DFT results

According to MS2, PbTaSe2 (#187) has an atomic volume of 24 Å³/atom. In experiments on PbTaSe2 (P-6m2), the volume is 23.96 Å³/atom (diffraction). According to PBE0, barite-type SrSO4 (remark: of the electrons alone, at long wavelengths) has an index of refraction of 1.61 and an optical anisotropy Δn of 0.00907. When it is measured, the refractive index is 1.62 (celestite, at 589 nm, single value) and the size of the birefringence is 0.009 (celestite, single crystal, at 589 nm). At the PBE0 level, Li2PbGeS4 (I-42m) (on the r2SCAN structure) shows a calculated energy gap of 3.7 eV. In the lab, Li2PbGeS4 (I-42m) shows a band gap of 2.41 eV (tetragonal). According to PBE+D3, delta-NaAsSe2 has an atomic volume of 25 Å³/atom. As measured, NaAsSe2 (Pbca) has a volume of 26.13 Å³/atom (diffraction). At the PET-OMat (a learned potential that was trained on PBE), at its own relaxed structure and not DFT's level, Mg2Cu (#70) shows an atomic volume of 18 Å³/atom. As measured, it has a volume of 18.22 Å³/atom (diffraction). At the PBE0 level, rock-salt VN shows an elastic stiffness c33 of 646 GPa, an elastic stiffness c44 of 155 GPa and an elastic stiffness c66 of 155 GPa. In experiments on VN (cubic, Fm-3m), the C44 is 138 GPa (epitaxial single-crystal film on MgO(001), 1.2 um thick, SAW velocity directional variation). According to revPBE, HgF2 (#225) has a calculated minimum direct band gap of 1.04 eV. According to DFT-PBE, Heusler Ru2HfSn (Fm-3m) has a formation energy per atom of -0.6 eV per atom. At the B3LYP level, AlI3 (#14) (remark: it relaxed far from the starting structure) shows an atomic volume of 162 Å³/atom. In the lab, it shows a volume of 41.17 Å³/atom (diffraction). According to revPBE, rhombohedral KIO3 (remark: it relaxed far from the starting structure) has an atomic volume of 22 Å³/atom. Measurements on KIO3 (P1) find a volume of 17.78 Å³/atom (diffraction). According to PBE+D3, scheelite-type BaMoO4 (#88) (remark: the highest of several in any direction) has a longitudinal optical phonon frequency at the Γ point of 888 cm⁻¹. According to DFT-PBE, alpha-AgGaO2 (#166) has an a-axis length of 3.034 angstrom and a lattice constant c of 18.780 angstrom. When it is measured, a = 2.991, c = 18.555 Å (3-layer polytype, powder XRD).